DFT results

[GGA-PBEsol] ZrCl3 (No. 193), +1% biaxial strain in the (11-20) plane (remark: doubtful): density of states within about 0.2 eV of the Fermi energy = 0.413 states/eV per atom
[DFT-LDA] NaCrTe2 (R-3m): largest local magnetic moment (spin contribution) = 2.947 μ_B
[SevenNet-l3i5 (machine-learned potential)] CeLaTa2S2 (P4mm): wavenumber of the lowest-lying optical phonon at the Brillouin zone centre (negative if imaginary) = 23.42 1/cm
[GGA-PBEsol] Li2VSe2 (Fmm2), -2% biaxial strain in the (001) plane: maximum distance from V to its first-shell neighbors = 2.492 Å, ε_⊥ (normal to the (001) plane) = 1.758 %
[GGA-PBEsol] Pb4SnS2Te3 (C2/m): minimum distance from Te to its nearest neighbors = 3.118 Å, maximum distance from Te to its first-shell neighbors = 3.269 Å
[GGA-PBE] RuMnCoSi (No. 216): magnetic moment = 1.00 μ_B/atom [experiment: RuMnCoSi (alloy, Fm-3m): saturation moment per atom 0.98 μB (3 K, vibrating sample magnetometry)]
[PBE+U] Hg2MnAlO5 (No. 46): cell length a = 15.06 Å, cell length b = 5.492 Å, unit-cell parameter c = 5.539 Å
[MACE-MPA-0 (machine-learned potential)] TaNbC2 (P3m1): heat of formation = -0.45 eV/atom
[PBE+D3(BJ)] Ge9Si (No. 160) (remark: doubtful: the gap is so narrow that the bands may be inverted): hole effective mass (harmonic mean over directions) = 0.039 m_0
[revPBE] IrCuAl6 (P-6m2), at 10 GPa: density of states within about 0.2 eV of the Fermi energy = 0.312 states/eV per atom
[GGA-PBEsol] MgZn3O4 (No. 156), +2% uniaxial strain along [0001]: hole effective mass (harmonic mean over directions) = 0.615 m_0, strain energy = 1.904 meV/atom, uniaxial normal stress (compression negative) = 2.796 GPa
[DFT-LDA] Ta2NbN3 (No. 187): density of states within about 0.2 eV of the Fermi energy = 0.063 states/eV per atom
[PET-OMat-S (machine-learned potential)] L12 Pt3Sn: Voigt–Reuss–Hill shear modulus = 54.97 GPa, Hill-averaged Young's modulus = 150.7 GPa, elastic modulus C11 = 252.6 GPa, elastic modulus C12 = 165.5 GPa, elastic modulus C44 = 64.24 GPa, Poisson's ratio from the Hill-averaged bulk and shear moduli = 0.371
[DFT-LDA] Sn3ZnO4 (No. 160), at 2 GPa: calculated energy gap = 1.08 eV
[GGA-PBE] Ge2Sb2Te5 (Cm): heat of formation = -0.07 eV/atom [experiment: Ge2Sb2Te5 (layered tetradymite-like, P-3m1): formation enthalpy -96.16 kJ/mol (298 K, silver-saturated, extrapolated from 455-505 K, EMF of galvanic cells)]
[GGA-PBE] Al5P3As2 (R3m): heat of formation = -0.56 eV/atom
[GGA-PBEsol] HfSi2O6 (No. 21), on the lattice of TiSi2O6: mean nearest-neighbour (NN) spacing = 1.634 Å, mean distance between the hafnium site and the 4 closest atoms = 1.905 Å
[GGA-PBEsol] MgZnO2 (No. 26), -2% uniaxial strain along [100]: wavenumber of the lowest-lying optical phonon at the Brillouin zone centre (negative if imaginary) = 91.41 1/cm
[PBE+U] CuV2O5 (No. 63): V/N = 13.5 Å3/atom
[GFN1-xTB (tight binding)] B2NP (No. 187) (remark: doubtful: it relaxed to a cell whose proportions differ from the given one's by over 8%): Voigt–Reuss–Hill shear modulus = 18.12 GPa, Hill-averaged Young's modulus = 51.48 GPa, elastic modulus C11 = 402.6 GPa, elastic modulus C12 = 392.1 GPa, elastic modulus C13 = 12.01 GPa, elastic modulus C33 = 30.66 GPa
[GGA-PBE] Y2Fe15Ga2 (No. 166): V/N = 13.3 Å3/atom
[GGA-PBE] Zr2Pt2Te3Se5, nanosheet: mean nearest-neighbour (NN) spacing = 2.616 Å, distance between the outermost atomic planes = 3.735 Å, cell length a = 7.632 Å, cell length b = 12.64 Å, mean distance between the platinum site and the 6 closest atoms = 2.629 Å
[r2SCAN meta-GGA] lautite (CuAsS), +2% biaxial strain in the (001) plane: cell length a = 11.57 Å, cell length b = 3.845 Å, unit-cell parameter c = 5.286 Å, ρ = 4.819 g/cm3, mean nearest-neighbour (NN) spacing = 2.281 Å, minimum distance from Cu to its nearest neighbors = 2.291 Å [experiment: CuAsS (Pnma): a = 11.356, b = 3.754, c = 5.453 Å (diffraction, on the paper's own axes); unstrained CuAsS (lautite, Pna21): density 4.9 g/cm³]
[PET-OMat-S (machine-learned potential)] wurtzite AlSb, +0.5% biaxial strain in the (11-20) plane: strain energy = 0.448 meV/atom, ⟨σ_∥⟩ (tension positive) = 0.477 GPa